Computed values

Task: estimate the r²SCAN+SOC result for Sn6AuPdSb2 (100) (C2) (11.6-Å-thick slab) (remark: doubtful: the cells may differ in a second way, such as a distortion that only some of them made, so their differences needn't come from the stated change).
Answer: vacuum work function 4.21 eV

Task: estimate the GGA-PBEsol result for ZrNa2TeO6 (R-3).
Answer: volume per atom 12.0 Å³ per atom

Task: estimate the BEEF-vdW result for CSi3 (Pmmn).
Answer: density of electronic states g(E) within roughly 0.4 eV on either side of the Fermi level 0.070 states/eV per atom

Q: What does MS-B86bl give for SrLaPt2P2 (P-3m1)?
A: The density of electronic states g(E) within roughly 0.2 eV on either side of the Fermi level is 0.210 states/eV per atom.

Q: What does GGA-PBEsol give for In6Ni3Pd (11-20) (P3m1) (8.8-Å-thick slab)?
A: The calculated band gap Eg is 0.00 eV.

Task: estimate the GGA-PBEsol result for a Se atom occupying a Sb lattice site (SeSb) in LaYSbBi (R3m) (1/7 substitution) (remark: doubtful).
Answer: ΔE_sub -1.57 eV

Task: estimate the LDA result for FeMnGe (010) (Pmmn) (3.8-Å-thick slab) (remark: doubtful: it includes the strain energy of another functional's geometry).
Answer: γ_surf 2.31 J m⁻²

Task: estimate the r²SCAN result for the (001) surface of CaPb4S5 (Immm) (10.4 Å film).
Answer: mean NN distance 2.873 Å, film thickness t from the outermost nuclear positions 8.272 Å and minimum interatomic distance 2.848 Å

When V2O5 (Pmmn) is measured, the volume is 12.80 Å³/atom (292 K, diffraction).
Q: What does GGA-PBEsol give for B-V2O5 (C2/c)?
A: The volume per atom is 10.2 Å³ per atom.

Task: estimate the r²SCAN result for neutral antisite As on the Al sublattice (AsAl) (next to 3 As and 1 Sb) in Al6As5Sb (C222) (relative to the pure elements, supercell of 24 atoms).
Answer: energy of formation 2.37 eV

Q: What does SevenNet-0 (machine-learned potential) give for a neutral Cu vacancy in BaCu2In (R-3m) (32-atom cell, from the pure elements)?
A: The energy of formation is 0.21 eV.

Q: What does r²SCAN give for AuZr3 (110) (P4/mmm) (11.3-Å-thick slab)?
A: The density of electronic states g(E) within roughly 0.2 eV on either side of the Fermi level is 1.122 states/eV per atom.

Q: What does r²SCAN give for Rh3Pt2Co2 (Cm)?
A: The density of electronic states g(E) within roughly 0.4 eV on either side of the Fermi level is 1.162 states/eV per atom, the spin polarization P close to the Fermi level is -23.96 % and the maximum local spin moment is 2.163 Bohr magnetons.

Task: estimate the HSE result for neutral antisite Ni on the Ge sublattice (NiGe) (10-fold site) in Ni7Ge4 (P-6m2) (Ni-rich limit, 33-atom supercell) (remark: doubtful: it includes the strain energy of another functional's geometry).
Answer: energy of formation -0.17 eV

Q: What does r²SCAN+SOC give for NbFr2Br6 (111) (Fm-3m) (12.4-Å-thick slab)?
A: The γ_surf is 0.08 J m⁻².

Task: estimate the HISS result for a (0001)-oriented film of Co5Ru2 (roughly 14 Å in thickness, a {111} face of the cubic parent, outermost ruthenium substituted with iron).
Answer: magnetization M 2.26 Bohr magnetons per atom

Task: estimate the GGA-PBEsol result for a neutral N interstitial (N_i) in Al2InSc3N6 (Pmmm) (48-atom supercell).
Answer: largest atomic shift in the host crystal 0.728 Å

Q: What does r²SCAN give for a Li atom occupying a Zn lattice site (LiZn) in SnZn2Ag2 (P4/mbm) (1/12 substitution)?
A: The density of electronic states g(E) within roughly 0.4 eV on either side of the Fermi level is 0.273 states/eV per atom.

Q: What does GGA-PBEsol give for VNb2ZrN4 (100) (Imm2) (4.5-Å-thick slab)?
A: The vacuum work function is 3.82 eV.

Task: estimate the HSE result for Sc4Sb3Te (Cmmm) (remark: doubtful: it includes the strain energy of another functional's geometry).
Answer: formation energy from the elements -1.20 eV/atom

Q: What does HSE give for a Hg atom occupying an Au lattice site (HgAu) in AuK2P (Cmcm) (1/8 substitution) (remark: doubtful: it includes the strain energy of another functional's geometry)?
A: The ΔE_sub is 1.54 eV.

Q: What does WC give for CsRbBr2F2 (I4mm)?
A: The calculated widest DOS gap near the Fermi level EF is 2.403 eV and the calculated HOMO-LUMO energy gap ΔEHL is 2.403 eV.

Q: What does GGA-PBEsol give for Al12V (001) (Im-3) (11.3-Å-thick slab)?
A: The γ_surf is 1.25 J m⁻².

Task: estimate the r²SCAN+D3(BJ)-ATM result for a neutral Ir-site vacancy (VIr) in IrNb8 (Fmmm) (36-atom supercell).
Answer: density of electronic states g(E) within roughly 0.4 eV on either side of the Fermi level 0.955 states/eV per atom